Calculated properties

Task: estimate the DFT-HSE06 result for trigonal (NH4)6Sb4(SO4)3F12 in No. 143 (remark: it relaxed far from the starting structure).
Answer: theoretical lowest direct bandgap 5.58 eV

Q: What does r²SCAN with independent particles and HSE06's gap, where absorption reaches 1 per μm give for half-Heusler LiCdP in No. 216 (on the r2SCAN structure)?
A: The theoretical optical energy gap is 1.45 eV.
Experimentally, it has a band gap of 1.3 eV (half-Heusler).

Task: estimate the PBE0 result for zircon-type ZrSiO4.
Answer: lattice parameter a 6.613 angstrom and unit-cell edge length c 5.970 angstrom
Measurements on ZrSiO4 (I41/amd) find a = 6.6, c = 5.98 Å (zircon, single crystal, high (undamaged) zircon).

Q: What does vdW-DF2 give for MgCr2O4 in Fd-3m?
A: The average volume per atom is 11 Å^3/atom.
Experimentally, it has a volume of 10.33 Å³/atom (diffraction).

Task: estimate the OFR2 result for FeSi2 in Cmce.
Answer: total magnetic moment per atom 0.0 μ_B/atom

Task: estimate the DFT-HSE06 result for Nowotny–Juza LiZnN.
Answer: lattice parameter a 4.869 angstrom
As measured, LiZnN (F-43m) has a = 4.877 Å (fluorite type).

Q: What does PBE0 give for cubic Na2MoO4?
A: The lattice parameter a is 9.115 angstrom.
When Na2MoO4 (Fd-3m) is measured, a = 9.109 Å (298 K, time-of-flight neutron powder diffraction).

Task: estimate the DFT-r2SCAN result for hexagonal Ca5(PO4)3F in No. 176.
Answer: cohesive energy per atom 5.90 eV/atom